Computed values

scandium gallium aluminum nitride ScGa2AlN4 in Cmmm, No. 65 by DFT (LDA) (remark: doubtful) => directional harmonic mean hole mass ⟨1/mh*⟩⁻¹ 0.648 mₑ
L12 TiPd3 in Pm-3m by DFT (PBEsol) => lattice parameter along the a axis 3.866 Å, D_calc 10.55 g/cc, mean nearest-neighbor separation 2.734 Å; vs expt.: a = 3.82 Å (diffraction)
B2 RuGa, +2% biaxial strain in the (110) plane, other dimensions held by PET-MAD-S 1.6 (machine-learned potential) => lowest optical phonon frequency at Γ (imaginary shown as negative) 179.1 cm-1
titanium tantalum carbide TiTa2C3 in P-3m1, No. 164 by DFT (PBEsol) => electrical resistivity at 300 K 15.5 μΩ-cm
TiSiC2 in P-4m2, No. 115 by HSEsol (remark: doubtful: the step to a band edge, which was taken from another method's bands, may not hold here) => calculated energy gap 1.51 eV
Na2O in Fm-3m by LAK => calculated energy gap 2.72 eV
ordered Cd0.5Hg0.5S in P3m1, No. 156 by PET-OMAD-S (machine-learned potential) => ΔEf -0.41 eV/atom
tetragonal hafnium dihydride, +0.8% biaxial strain in the (001) plane by DFT (r2SCAN) => resistivity–mean free path product in the basal plane 19.44 10⁻¹⁶ Ω m², ρ × λ parallel to the c axis 18.89 10⁻¹⁶ Ω m², energy relative to the unstrained structure 0.795 meV atom⁻¹, average in-plane normal stress (+ tensile, − compressive) 1.840 GPa
SiC in P-6m2, -1.5% biaxial strain in the (0001) plane, other dimensions held by DFT (LDA) => calculated energy gap 1.60 eV; vs expt.: unstrained SiC (4H): band gap = 3.2 eV (approximate value)
ordered HgTe0.25S0.75 in P-43m, No. 215 by PET-OMAD-S (machine-learned potential) => transverse acoustic velocity vT in polycrystalline form 1.347 km/s, Debye temperature ΘD from the average sound velocity 149.8 K
ordered Mg0.5Zn0.5O in R-3m, No. 166, +1.6% uniaxial strain along [1-100], other dimensions held by PET-OMAD-S (machine-learned potential) => energy relative to the unstrained structure 2.336 meV atom⁻¹, longitudinal stress in uniaxial tension (+) or compression (−) 4.705 GPa
cubic aluminum phosphide, +1% uniaxial strain along [111] by B3LYP => calculated smallest direct gap 4.531 eV; vs expt.: unstrained AlP (zincblende, F-43m): smallest direct gap = 3.63 eV (4 K, optical)
half-Heusler lithium zinc phosphide, at 6 GPa by PET-OMAD-S (machine-learned potential) => polycrystalline longitudinal elastic wave velocity vl 6.523 km/s, transverse acoustic velocity vT in polycrystalline form 3.885 km/s, Debye temperature ΘD from the average sound velocity 530.2 K
Nb-In-Sn compound Nb6InSn in Pm-3, No. 200 by DFT (PBEsol) => near-Fermi-level density of states (DOS, window half-width ≈ 0.4 eV) 1.248 states/eV per atom, ω_max(Γ) of the simulation cell 203.5 cm-1
Au in Im-3m by DFT (LDA) => cell volume per atom 16.9 Å3/atom; vs expt.: Au (Fm-3m): volume = 16.96 Å³/atom (diffraction)
In-Au-Pt-Sn compound InAuPtSn in P3m1, No. 156 by PET-MAD-S 1.6 (machine-learned potential) => elastic constant C44 33.53 GPa, Poisson's ratio (Voigt–Reuss–Hill average) 0.362, polycrystalline longitudinal elastic wave velocity vl 3.224 km/s, transverse acoustic velocity vT in polycrystalline form 1.500 km/s, Debye temperature ΘD from the average sound velocity 180.9 K
cubic indium phosphide in F-43m, No. 216, -1% uniaxial strain along [111] by DFT (PBEsol) => energy relative to the unstrained structure 0.926 meV atom⁻¹, longitudinal stress in uniaxial tension (+) or compression (−) -1.089 GPa
AlBN2 in R3m, No. 160, -1.5% biaxial strain in the (0001) plane by DFT (PBEsol) => lattice parameter along the a axis 2.801 Å, cell length c 28.11 Å, D_calc 3.433 g/cc, mean nearest-neighbor separation 1.647 Å, minimum first-shell coordination distance d_min of N 1.518 Å, largest N–ligand distance in the first coordination shell 1.885 Å
B2 potassium chloride by GW (G₀W₀@PBE) => calculated energy gap 7.91 eV; vs expt.: KCl (rock-salt, Fm-3m): band gap = 8.5 eV (approximate)
SrGaGeH in P3m1, No. 156, +0.5% biaxial strain in the (0001) plane by DFT (PBEsol) => cell volume per atom 18.7 Å3/atom
B2 LaMg in Pm-3m, No. 221 by WC => near-Fermi-level density of states (DOS, window half-width ≈ 0.2 eV) 0.995 states/eV per atom, average Fermi velocity 3.668 10⁵ m/s
W-Ta-Al compound WTaAl2 in P4/mmm, No. 123, on the lattice of TiTaAl2 by DFT (r2SCAN) => lowest optical phonon frequency at Γ (imaginary shown as negative) 81.22 cm-1
CdO in Fm-3m, +1.5% biaxial strain in the (111) plane, other dimensions held by DFT (PBE) (remark: doubtful) => near-Fermi-level density of states (DOS, window half-width ≈ 0.2 eV) 0.043 states/eV per atom
Sr2NH in R-3m, +1.2% uniaxial strain along [11-20] by PBE+D4 => energy relative to the unstrained structure 0.777 meV atom⁻¹, longitudinal stress in uniaxial tension (+) or compression (−) 1.135 GPa